First-principles data

With PBE, we obtain for monoclinic zirconium germanate (ZrGeO₄) [P2/c] (remark: doubtful) a harmonic average of the effective mass of holes over crystal directions of 2.683 mₑ.

With AM05, we obtain for orthorhombic Fe₃Ni₃AlSb [Amm2] a magnetization M of 0.8 μB/atom.

Calculations on rhombohedral GeSb₂S₄ [R3m] (P = 6 GPa) with rVV10 yield a volume change of -10.53 %.

With GFN1-xTB (tight binding), we obtain for Ga3P2As [P3m1] (-0.8% biaxial strain in the (0001) plane) an energy relative to the unstrained structure of 1.331 meV/atom and an avg. in-plane stress (+ = tension) of -1.182 GPa.

With PBEsol, we obtain for hexagonal NaLiS₂ [P6₃/mmc] (-0.8% uniaxial strain parallel to [11̄00]) an a of 4.110 Å, a unit-cell parameter c of 10.33 Å, a density of 2.054 g/cm³, a mean nearest-neighbour distance of 2.419 Å, a minimum first-shell distance around Li of 2.596 Å and a maximum first-shell Li–neighbour separation r_max of 2.613 Å.

Calculations on trigonal Cr₂SeTe [P3m1] (fixed Mn₂SeTe cell) with PBE yield a magnetization M of 0.0 μB/atom.

Calculations on HfTiO4 [I41/amd] with PBE yield a density of 7.874 g/cm³, a mean nearest-neighbour distance of 2.134 Å, an a of 4.968 Å, a unit-cell parameter c of 9.923 Å and an average nearest-neighbor distance at the 8-coordinate Ti site of 2.125 Å. Measurements on HfTiO4 (Pbcn) find a density of 7.21 g/cm³.

With HSE06@PBE, we obtain for Ba2ZrSnO6 [P4/mmm] a calculated VBM–CBM gap of 4.0 eV. In experiments on BaZr0.5Sn0.5O3 (alloy, Pm-3m), the band gap is 4.2 eV (UV-vis diffuse reflectance at room temperature).